First-principles data

At the HSE06+D3 level, RbOs2O6 (space group Fd-3m) shows an Os spin magnetic moment ms of 1.19 Bohr magnetons.

According to PBE, NaOsO3 (space group Pnma) has an Os spin magnetic moment ms of 0.76 Bohr magnetons. As measured, it has an ordered moment of 1 μB (perovskite, for Os).

At the MS2 level, C14 YOs2 (space group P63/mmc) shows an Os spin magnetic moment ms of 0.00 Bohr magnetons.